* Gd2HfO5 (Cmcm): PBE+U atomic volume 16 Å³ per atom
* 4H-silicon carbide (P6₃mc), +0.8% equibiaxial strain in (0001): DFT-PBEsol E_strain 2.287 meV atom⁻¹, average of the two in-plane principal stresses (tension taken as positive) 4.640 GPa
* Ag1 Na1 O6 Rb2 Ti2 (C2): DFT (r2SCAN) calculated E_gap 2.8 eV
* zinc-blende CdTe (F-43m), -0.5% uniaxial strain along [111]: bond-order (force field) atomic volume 34 Å³ per atom [lab value: unstrained CdTe (F-43m): volume = 34.01 Å³/atom (diffraction)]
* O8 Si2 Ti1 Zr1 (P321), P321-type order, 0% pairs of dissimilar atoms: DFT-PBE atomic volume 20 Å³ per atom
* FeB-type manganese monoboride (Pnma), uniaxial strain ∥ [100]: +2%: DFT-PBE magnetization M 0.9 Bohr magnetons per atom [lab value: unstrained MnB (Pnma): saturation moment per atom = 0.96 μB]
* fluorite-type silica: HSE06@PBE calculated E_gap 3.7 eV [lab value: SiO2 (amorphous, fused silica): band gap = 9.0 eV (298 K)]
* Cu3Au-type La₃In: DFT (LDA) electronic density of states near the Fermi level (within about 0.2 eV) 1.320 states/eV per atom
* Ga1 N3 Sc2 (P3̄m1): GW (G0W0@PBE) calculated E_gap 1.8 eV
* Cr1 N4 Ta3 (R3̄m): MACE-MPA-0 (machine-learned potential) atomic volume 10 Å³ per atom
* rock-salt cadmium selenide: PW91 (remark: doubtful) electronic density of states near the Fermi level (within about 0.2 eV) 0.187 states/eV per atom
* Bi2 Tl1 (P6/mmm): DFT-PBEsol calculated E_gap 0.0 eV [lab value: band gap = 0 eV (a metal, no gap)]